r²SCAN+U predicts that NiSeO2 in Pm (remark: has imaginary modes; without LO-TO splitting) has a highest Γ-point phonon frequency of 813 cm-1. r²SCAN+rVV10 predicts that ordered Hg0.5Cd0.5Te in R3m (remark: without LO-TO splitting) has a highest Γ-point phonon frequency of 144 cm-1. r2SCAN predicts that CuPtO2 in Pmna (remark: without LO-TO splitting) has a highest Γ-point phonon frequency of 652 cm-1. r²SCAN+U gives Sr2CoTeO6 in P-1 (remark: without LO-TO splitting) a highest Γ-point phonon frequency of 730 cm-1. As measured, Sr2CoTeO6 (P21/c) has a highest zone-centre phonon of 753 cm⁻¹ (powder, 295 K, unpolarised Raman scattering). r²SCAN+rVV10 gives molybdenum sulfoselenide (MoSeS) in P-6m2 (remark: without LO-TO splitting) a highest Γ-point phonon frequency of 460 cm-1. In experiments on MoSeS (Janus 2H-type monolayer, P3m1), the highest zone-centre phonon is 441 cm⁻¹ (monolayer, 298 K, Raman). r2SCAN predicts that Ce2MnN3 in Immm (remark: without LO-TO splitting) has a highest Γ-point phonon frequency of 679 cm-1. r2SCAN gives Zn2Ag3F7 in I4/mmm (remark: has imaginary modes; without LO-TO splitting) a highest Γ-point phonon frequency of 474 cm-1. r2SCAN predicts that TiScLa2S6 in P21/c (remark: without LO-TO splitting) has a highest Γ-point phonon frequency of 359 cm-1. r2SCAN predicts that MnAgSe2 in R3m (remark: without LO-TO splitting) has a highest Γ-point phonon frequency of 234 cm-1. r2SCAN predicts that CaBe2Ge2-type Ni2CeAs2 (remark: without LO-TO splitting) has a highest Γ-point phonon frequency of 261 cm-1. r2SCAN predicts that In3O3N in R-3m (remark: without LO-TO splitting) has a highest Γ-point phonon frequency of 679 cm-1. r2SCAN predicts that WSr2O5 in Cmcm (remark: has imaginary modes; without LO-TO splitting) has a highest Γ-point phonon frequency of 821 cm-1. r2SCAN predicts that Zn2MgF6 in P-31m (remark: without LO-TO splitting) has a highest Γ-point phonon frequency of 481 cm-1. r2SCAN gives trithallium phosphate (Tl3PO4) in P63 (remark: without LO-TO splitting) a highest Γ-point phonon frequency of 1010 cm-1. r2SCAN gives ordered TiGe0.25Si0.75 in P21/m (remark: without LO-TO splitting) a highest Γ-point phonon frequency of 458 cm-1. r2SCAN predicts that PdSrO3 in P63mc (remark: has imaginary modes; without LO-TO splitting) has a highest Γ-point phonon frequency of 632 cm-1. r2SCAN gives PtMgY2O6 in P21/c (remark: without LO-TO splitting) a highest Γ-point phonon frequency of 661 cm-1. r²SCAN+rVV10 gives CuSO4·5H2O in P-1 (remark: has imaginary modes; without LO-TO splitting) a highest Γ-point phonon frequency of 3600 cm-1. r2SCAN gives Nb2F5 in Im-3m (remark: without LO-TO splitting) a highest Γ-point phonon frequency of 589 cm-1. r²SCAN+U predicts that Pt2NiO6 in P-31m (remark: without LO-TO splitting) has a highest Γ-point phonon frequency of 653 cm-1. r2SCAN predicts that GaLiGeO4 in R-3 (remark: without LO-TO splitting) has a highest Γ-point phonon frequency of 866 cm-1. r²SCAN+rVV10 predicts that Ba2GeSe2S2 in P21/m (remark: has imaginary modes; without LO-TO splitting) has a highest Γ-point phonon frequency of 385 cm-1. r²SCAN+U+rVV10 predicts that Tl2Ni(H2P2O7)2·2H2O in P-1 (remark: without LO-TO splitting) has a highest Γ-point phonon frequency of 3397 cm-1. r2SCAN gives Li5NCl2 in R-3m (remark: without LO-TO splitting) a highest Γ-point phonon frequency of 666 cm-1.